Simulation summary

Task: estimate the PET-OMAD-S (machine-learned potential) result for HgMg₂S₃ [P3m1].
Answer: bulk elastic modulus 57 GPa

Task: estimate the DFT (PBEsol) result for ScInAlN₃ [P3m1].
Answer: bulk elastic modulus 213 GPa

Q: What does DFT (PBEsol) give for HfTi3 [Pm-3m]?
A: The bulk elastic modulus is 112 GPa.

Task: estimate the DFT (PBEsol) result for wurtzite aluminum nitride (under biaxial strain of +2% in the (0001) plane).
Answer: bulk elastic modulus 179 GPa
When unstrained AlN (wurtzite, P63mc) is measured, the bulk modulus is 202 GPa.

Q: What does DFT (PBEsol) give for AlB2-type ScB2 [P6/mmm] (at 5 GPa)?
A: The bulk elastic modulus is 220 GPa.
As measured, ScB2 (P6/mmm) has a bulk modulus of 196 GPa (powder, high-pressure X-ray diffraction).

Task: estimate the DFT (PBEsol) result for MgGeO₂ [R3̄m].
Answer: bulk elastic modulus 138 GPa

Task: estimate the DFT (PBEsol) result for 2H-germanium (pressurized to 1.5 GPa).
Answer: bulk elastic modulus 74 GPa
As measured, Ge (Fd-3m) at ambient pressure has a bulk modulus of 77.2 GPa (isothermal).

Q: What does DFT (PBE) give for PdBe [Pm3̄m] (using the PdCu cell parameters)?
A: The bulk elastic modulus is 65 GPa.